C11: theory against experiment

A15 V3Ge (Pm-3n). Calculations give 327 GPa with MS2, 252 GPa with DFT-PBEsol and 246 GPa with DFT-PBE. In the lab it is 291.4 GPa (A15, single crystal, 298 K), 286.6 GPa (A15, single crystal, 77 K), 297 GPa and 296.6 GPa (single crystal, 300 K, ultrasonic pulse technique).

Cs2AgBiBr6 double perovskite. Calculations give 33.9 GPa with PBE0, 31.5 GPa with DFT-PBE and 33.5 GPa with hybrid DFT (HSE06). Measurements give 44.52 GPa (single crystal, inelastic X-ray scattering), 40.2 GPa (single crystal, 293 K, Brillouin light scattering) and 44.5 GPa (by inelastic x-ray scattering, on a single crystal).

chromite (FeCr2O4). Calculations give 258 GPa with PBE0, 284 GPa with DFT (LDA) and 238 GPa with DFT-PBE. Experiment gives 322.5 GPa (chromite, single crystal, 298 K).

RbF (Fm-3m). Calculations give 82.86 GPa with DFT (LDA), 69.54 GPa with SCAN and 57.46 GPa with MACE-MPA-0+D3(BJ) (machine-learned potential). Experiment gives 57 GPa (rock salt, single crystal), 55.09 GPa (NaCl type, single crystal, 300 K), 55.2 GPa (NaCl type, single crystal, 298 K) and 55.25 GPa (300 K).